{"formula": "Y2GaTe", "sg": "R-3m", "xc": "optB88-vdW", "average DOS within approximately ±0.2 eV of the Fermi level [states/eV per atom]": 0.460, "mean magnitude of the group velocity on the Fermi surface [10⁵ m/s]": 4.756}
{"formula": "InB4P5", "sg": "Imm2", "xc": "r2SCAN", "average DOS within approximately ±0.2 eV of the Fermi level [states/eV per atom]": 0.037}
{"formula": "AlB2-type tantalum diboride", "case": "+2.4% biaxial strain in the (10-10) plane", "xc": "PBEsol", "average DOS within approximately ±0.2 eV of the Fermi level [states/eV per atom]": 0.358, "mean magnitude of the group velocity on the Fermi surface [10⁵ m/s]": 8.321, "energy relative to the unstrained structure [meV/atom]": 20.76, "mean in-plane normal stress in the tension-positive convention [GPa]": 14.71}
{"formula": "K3NaN4Br2", "sg": "Cm", "case": "on the lattice of K3NaN4Cl2", "xc": "optB88-vdW", "average DOS within approximately ±0.2 eV of the Fermi level [states/eV per atom]": 0.508}
{"formula": "rock-salt niobium carbide", "sg": "Fm-3m", "case": "+1% biaxial strain in the (110) plane", "xc": "r2SCAN", "average DOS within approximately ±0.2 eV of the Fermi level [states/eV per atom]": 0.358, "mean magnitude of the group velocity on the Fermi surface [10⁵ m/s]": 8.284, "free-carrier plasma energy averaged over all directions [eV]": 7.567, "direction-averaged ρλ [10⁻¹⁶ Ω m²]": 7.239, "energy relative to the unstrained structure [meV/atom]": 4.358, "mean in-plane normal stress in the tension-positive convention [GPa]": 6.058}
{"formula": "ZrFe4Au", "sg": "F-43m", "case": "-1.5% biaxial strain in the (001) plane, other dimensions held", "xc": "PBEsol", "average DOS within approximately ±0.2 eV of the Fermi level [states/eV per atom]": 1.035, "spin polarization ratio near the Fermi energy [%]": -44.88, "largest on-site spin moment [μB]": 1.899, "energy relative to the unstrained structure [meV/atom]": 8.710, "mean in-plane normal stress in the tension-positive convention [GPa]": -6.876}
{"formula": "CdZnGaAl2", "sg": "I4mm", "xc": "LDA", "average DOS within approximately ±0.2 eV of the Fermi level [states/eV per atom]": 0.244}
{"formula": "BaCuIn3", "sg": "Pm-3m", "xc": "SOGGA", "average DOS within approximately ±0.2 eV of the Fermi level [states/eV per atom]": 0.664, "G_H [GPa]": 10.62, "VRH Young's modulus [GPa]": 29.59, "C11 [GPa]": 82.79, "C12 [GPa]": 27.90, "C44 [GPa]": 4.91}
{"formula": "Sc4NiIr3", "sg": "I4/mmm", "xc": "PBEsol", "average DOS within approximately ±0.2 eV of the Fermi level [states/eV per atom]": 0.422, "G_H [GPa]": 63.77, "VRH Young's modulus [GPa]": 169.5, "C11 [GPa]": 251.3, "C12 [GPa]": 102.7, "C13 [GPa]": 142.0}
{"formula": "TiGe", "sg": "P4/mmm", "xc": "LDA", "average DOS within approximately ±0.2 eV of the Fermi level [states/eV per atom]": 0.818}
{"formula": "YNi3Mn2", "sg": "P6/mmm", "xc": "PBEsol", "average DOS within approximately ±0.2 eV of the Fermi level [states/eV per atom]": 0.848, "spin polarization ratio near the Fermi energy [%]": -12.82, "G_H [GPa]": 74.71, "VRH Young's modulus [GPa]": 186.6, "C11 [GPa]": 210.6, "C12 [GPa]": 56.68}
{"formula": "MnPd2In", "sg": "Fm-3m", "case": "at 5 GPa", "xc": "rMS-RPBEl", "average DOS within approximately ±0.2 eV of the Fermi level [states/eV per atom]": 0.427, "mean magnitude of the group velocity on the Fermi surface [10⁵ m/s]": 8.003, "spin polarization ratio near the Fermi energy [%]": -18.06, "largest on-site spin moment [μB]": 4.097, "lab value": "MnPd2In (Fm-3m) at ambient pressure: ordered moment = 4.3 μB (powder, for Mn, neutron diffraction)"}
{"formula": "Y2GeS", "sg": "R-3m", "xc": "PBEsol", "average DOS within approximately ±0.2 eV of the Fermi level [states/eV per atom]": 0.296, "mean magnitude of the group velocity on the Fermi surface [10⁵ m/s]": 4.495}
{"formula": "Mg7In", "sg": "Fm-3m", "xc": "SOGGA", "average DOS within approximately ±0.2 eV of the Fermi level [states/eV per atom]": 0.424, "G_H [GPa]": 23.25, "VRH Young's modulus [GPa]": 58.53, "C11 [GPa]": 61.92, "C12 [GPa]": 29.61, "C44 [GPa]": 29.69}
{"formula": "GaAl3N3As", "sg": "Cm", "case": "at 2 GPa", "xc": "PBEsol", "average DOS within approximately ±0.2 eV of the Fermi level [states/eV per atom]": 0.093}
{"formula": "HfMoS3Te", "sg": "P3m1", "xc": "r²SCAN+D3(BJ)", "remark": "doubtful: two programs disagree under rVV10", "average DOS within approximately ±0.2 eV of the Fermi level [states/eV per atom]": 0.510}
{"formula": "Li5Ni", "sg": "P-62m", "xc": "LDA", "average DOS within approximately ±0.2 eV of the Fermi level [states/eV per atom]": 0.380}
{"formula": "indium bismuthide", "sg": "P4/nmm", "xc": "optB88-vdW", "average DOS within approximately ±0.2 eV of the Fermi level [states/eV per atom]": 0.295, "mean magnitude of the group velocity on the Fermi surface [10⁵ m/s]": 5.769}
{"formula": "ScZr2N3", "sg": "Immm", "xc": "rSCAN", "average DOS within approximately ±0.2 eV of the Fermi level [states/eV per atom]": 0.257}
{"formula": "BaCaPdGa", "sg": "R3m", "xc": "r2SCAN", "average DOS within approximately ±0.2 eV of the Fermi level [states/eV per atom]": 0.936, "free-carrier plasma energy averaged over all directions [eV]": 3.447, "in-plane Drude plasma frequency [eV]": 3.718, "bare c-axis plasma frequency ω_p,c [eV]": 2.830, "direction-averaged ρλ [10⁻¹⁶ Ω m²]": 18.74, "in-plane ρ_0 × λ (⊥ c) [10⁻¹⁶ Ω m²]": 15.71}
{"formula": "Cd8Al", "sg": "I4/mmm", "xc": "PBEsol+D3(BJ)", "average DOS within approximately ±0.2 eV of the Fermi level [states/eV per atom]": 0.335}
{"formula": "HfCoGe2", "sg": "P4/nmm", "case": "+4.5% biaxial strain in the (110) plane", "xc": "HSE06", "remark": "doubtful: the k-mesh, or the interpolation on it, may be too coarse", "average DOS within approximately ±0.2 eV of the Fermi level [states/eV per atom]": 0.297}
{"formula": "rhenium ditelluride", "sg": "P-6m2", "xc": "HSE06", "average DOS within approximately ±0.2 eV of the Fermi level [states/eV per atom]": 0.475}
{"formula": "Zr2Ge", "sg": "P4/nmm", "xc": "rev-vdW-DF2", "average DOS within approximately ±0.2 eV of the Fermi level [states/eV per atom]": 0.640}